DFT results

[DFT-PBEsol] PbMgNi4 (space group P-6m2), at 10 GPa: unit cell dimension a = 4.174 Å, lattice parameter c = 5.039 Å, crystallographic density D_x = 10.18 g/cm3, ⟨d_NN⟩ = 2.417 Å
[PBE+U] NiInRb2F6 (space group Fm-3m): ΔE_f = -2.63 eV atom⁻¹
[DFT (r2SCAN)] CuBaAs (space group P6_3/mmc), at 1 GPa: DOS within ~0.2 eV of E_F = 0.070 states/eV per atom
[PET-MAD-S 1.6 (machine-learned potential)] SiCO4 (space group P2_1), +2.4% biaxial strain in the (010) plane: strain energy = 6.483 meV/atom, average of the two in-plane principal stresses (tension taken as positive) = 3.952 GPa
[PET-OMAD-S (machine-learned potential)] AlSc5N6 (space group R32) (remark: without LO-TO splitting): maximum zone-center phonon frequency (no LO-TO splitting) = 657 1/cm
[PET-OMat-S (machine-learned potential)] fcc hafnium metal: atomic volume = 22.4 Å^3/atom; vs expt.: Hf (P63/mmc): volume 22.35 Å³/atom (diffraction)
[DFT-PBE] IrPtSi2 (space group P2_1/m): crystallographic density D_x = 12.34 g/cm3, ⟨d_NN⟩ = 2.423 Å, unit cell dimension a = 5.473 Å, lattice parameter b = 3.580 Å, lattice parameter c = 6.095 Å, lattice parameter β (conventional cell) = 90.65 °
[DFT-PBE] ZnFeSe2 (space group P-4m2) (remark: not the ground state): magnetic moment per atom = 0.99 μB/atom
[PBEsol+D3(BJ)] gallium monosulfide (space group R3m), +3.6% uniaxial strain along [0001]: atomic volume = 21.1 Å^3/atom; vs expt.: unstrained GaS (P63/mmc): volume 21.57 Å³/atom (diffraction)
[DFT-PBEsol] CaHfAg2Sn4 (space group P4/mmm) (remark: doubtful): DOS within ~0.2 eV of E_F = 0.427 states/eV per atom
[revTPSS] beta-carborundum, at 12 GPa: atomic volume = 9.8 Å^3/atom; vs expt.: SiC (F-43m) at ambient pressure: volume 10.35 Å³/atom (diffraction)
[DFT (LDA)] rosiaite-type strontium metaantimonate: atomic volume = 14.4 Å^3/atom; vs expt.: volume 14.35 Å³/atom (294 K, diffraction)
[MACE-MPA-0 (machine-learned potential)] AlInSb2 (space group P3m1): atomic volume = 32.9 Å^3/atom
[MACE-MPA-0 (machine-learned potential)] titanium(IV) oxide (space group Pnma), -4.5% biaxial strain in the (001) plane (remark: doubtful): strain energy = 15.05 meV/atom, average of the two in-plane principal stresses (tension taken as positive) = -1.617 GPa
[DFT-PBEsol] Sn3HfO8 (space group C2/m), +0.8% biaxial strain in the (001) plane: unit cell dimension a = 9.642 Å, lattice parameter b = 6.483 Å, lattice parameter c = 4.736 Å, crystallographic density D_x = 7.434 g/cm3, ⟨d_NN⟩ = 2.067 Å, shortest Hf nearest-neighbour distance = 2.078 Å
[DFT-PBE] Al5Ti3 (space group Pmmm), +2% uniaxial strain along [100], other dimensions held: theoretical E_g = 0.00 eV
[PBE+U] Mn3LuLiO8 (space group P3m1): largest on-site spin moment = 3.120 μ_B
[DFT-PBEsol] Zn17Y2 (space group R-3m), -1.2% uniaxial strain along [0001]: mean transverse normal strain = 0.235 %
[vdW-DF-C09] magnesium tin nitride (space group P3m1): atomic volume = 14.5 Å^3/atom
[hybrid DFT (HSE06)] NbFeS2Se2 (space group P-6m2): magnetic moment per atom = 0.46 μB/atom
[DFT-PBEsol] WHfSe4, nanosheet: ΔE_f = -0.74 eV atom⁻¹
[DFT-PBEsol] Sn2CoMnO6 (space group R3) (remark: not the ground state): magnetic moment per atom = 0.80 μB/atom
[DFT-PBEsol] NiPtCoFe (space group Pmmm): DOS within ~0.2 eV of E_F = 0.713 states/eV per atom, avg. Fermi velocity v_F = 3.405 10⁵ m/s, spin polarisation of the electronic states near the Fermi level = -41.27 %, largest on-site spin moment = 2.844 μ_B
[DFT-PBEsol] LuTaO4 (space group P-4m2): atomic volume = 10.8 Å^3/atom; vs expt.: LuTaO4 (P2/c): volume 11.92 Å³/atom (diffraction)
[MACE-MPA-0 (machine-learned potential)] NbHfS4 (space group I-4m2), at 5 GPa: atomic volume = 20.0 Å^3/atom
[DFT-PBE] Au2ScGaS4 (space group P-3m1) (remark: without LO-TO splitting): maximum zone-center phonon frequency (no LO-TO splitting) = 410 1/cm
[hybrid DFT (HSE06)] VSn2AlO8 (space group I-4): theoretical minimum direct energy gap = 2.808 eV
[DFT-PBEsol] bismuth scandium oxide (space group Pnma), +3% uniaxial strain along [100]: unit cell dimension a = 6.017 Å, lattice parameter b = 7.930 Å, lattice parameter c = 5.484 Å, crystallographic density D_x = 7.663 g/cm3, ⟨d_NN⟩ = 2.140 Å, shortest Sc nearest-neighbour distance = 2.097 Å
[DFT-PBE] Fe19Lu5C6 (space group P6/mmm): unit cell dimension a = 5.031 Å, lattice parameter c = 16.21 Å
[DFT (r2SCAN)] matlockite (PbFCl) (space group P4/nmm): theoretical minimum direct energy gap = 3.879 eV; vs expt.: optical gap 4.59 eV (single crystal, transmission edge)
[PET-OMat-S (machine-learned potential)] Hg3STe2 (space group P3m1): elastic stiffness constant C44 = 12.18 GPa, Voigt-Reuss-Hill Poisson ratio ν_VRH = 0.339, speed of sound (longitudinal, polycrystalline) = 2.707 km s⁻¹, transverse sound velocity v_t of the polycrystalline aggregate = 1.335 km s⁻¹, Debye temperature Θ_D from the average sound velocity = 138.3 K
[PET-OMAD-S+D3(BJ) (machine-learned potential)] cristobalite-type boron arsenate, +3% uniaxial strain along [110] (remark: without LO-TO splitting): maximum zone-center phonon frequency (no LO-TO splitting) = 921 1/cm